r2SCAN+D3(BJ) predicts that ZnIn2GeO6 (space group No. 146) (remark: without LO-TO splitting) has an ω_max(Γ) of 671 1/cm.

PET-OMat-S (machine-learned potential) predicts that In3Ga3P4Sb2 (space group No. 156) (+3% shear strain between [11-20] and [1-100]) (remark: without LO-TO splitting) has an ω_max(Γ) of 336 1/cm.

MEAM (force field) gives Ti3Pt (space group No. 223) (-1% biaxial strain in the (111) plane) a volume of 16.4 Å³ per atom. In experiments on unstrained Ti3Pt (Pm-3n), the volume is 15.91 Å³/atom (diffraction).

rev-vdW-DF2 predicts that CsIBr2 (space group P63/mmc) (remark: without LO-TO splitting) has an ω_max(Γ) of 198 1/cm.

hybrid DFT (HSE06) predicts that BaCu2HfS4 (space group No. 23) (-2.4% uniaxial strain along [100]) has a calculated minimum direct band gap of 2.650 eV.

DFT (r2SCAN) predicts that Cs2ThCl4I2 (space group C2/m) has a formation energy per atom of -2.27 eV per atom.

hybrid DFT (HSE06) gives Ca2O5I (space group No. 5) a calculated band-gap energy of 0.00 eV.

hybrid DFT (HSE06) predicts that K2LiBi (space group No. 63) has a calculated density of 3.252 g/cc, a ⟨dNN⟩ of 3.191 Å, a lattice parameter a of 10.74 Å, a lattice parameter b of 8.764 Å, a c-axis length of 6.383 Å and a mean separation ⟨d⟩ between potassium and its 15 closest neighbors of 4.038 Å.

PET-OMAD-S (machine-learned potential) predicts that ZnZrTa (space group No. 67) has a bulk elastic modulus of 113 GPa.

r2SCAN+D3(BJ) predicts that MoVS2Se2 (space group P3m1) (at 1 GPa) has a lattice parameter a of 3.229 Å, a c-axis length of 12.32 Å, a calculated density of 5.508 g/cc, a ⟨dNN⟩ of 2.416 Å, a minimum distance from Se to its nearest neighbors of 2.480 Å and a distance from Se to its farthest first-shell neighbor of 2.516 Å.

DFT (r2SCAN) gives Ba3SiO5 (space group No. 215) (remark: doubtful) a hole eff. mass (directional harmonic avg.) of 1.034 m_0.

HSE12s gives Nb2V3Al (space group No. 166) (+1.2% biaxial strain in the (11-20) plane) a calculated band-gap energy of 0.00 eV.

DFT-LDA gives Ti2TaAl5 (space group No. 47) a formation energy per atom of -0.39 eV per atom.

rev-vdW-DF2 gives Y2RuNiZn (space group No. 44) (-1% biaxial strain in the (001) plane) a calculated band-gap energy of 0.00 eV.

vdW-DF gives anti-rutile Ti2N a volume of 12.8 Å³ per atom. In the lab, it shows a volume of 12.37 Å³/atom (diffraction).

hybrid DFT (HSE06) predicts that scheelite-type ZrGeO4 (+4.5% biaxial strain in the (001) plane, other dimensions held) has a calculated minimum direct band gap of 5.133 eV.

SCAN0 predicts that tetragonal SrC2 (-4.5% biaxial strain in the (001) plane, other dimensions held) has a calculated band-gap energy of 3.54 eV.

DFT-LDA gives TiWCoCu (space group No. 47) a calculated band-gap energy of 0.00 eV.

PET-MAD-S 1.6 (machine-learned potential) gives Cs2CaMgBi2 (space group No. 115) a modulus of rigidity (Hill average) of 10.65 GPa, an E_VRH of 26.10 GPa, an elastic stiffness c11 of 35.47 GPa, an elastic stiffness c12 of 5.55 GPa, an elastic stiffness c13 of 9.32 GPa and an elastic stiffness c33 of 24.00 GPa.

optPBE-vdW predicts that ordered Mg0.5Zn0.5Se (space group No. 160) (remark: without LO-TO splitting) has an ω_max(Γ) of 285 1/cm.

r2SCAN+SOC predicts that In5GaP2Bi4 (space group No. 5) (on the lattice of In5GaAs2Bi4) has a N(E) within ~0.4 eV of EF of 0.108 states/eV per atom.

DFT (r2SCAN) predicts that Mo3Ir (space group No. 223) has a N(E) within ~0.4 eV of EF of 1.073 states/eV per atom, a modulus of rigidity (Hill average) of 118.4 GPa, an E_VRH of 314.0 GPa, an elastic stiffness c11 of 539.4 GPa, an elastic stiffness c12 of 182.1 GPa and an elastic stiffness c44 of 89.34 GPa.

hybrid DFT (HSE06) predicts that CaAg2SiSe3S (space group P1) (remark: doubtful: the cell and its end members may not have kept one structure) has a mixing enthalpy with respect to I222 CaAg2SiSe4 and I222 CaAg2SiS4 of -1.100 meV/atom.

DFT (r2SCAN) gives TiGa (space group No. 63) a formation energy per atom of -0.50 eV per atom.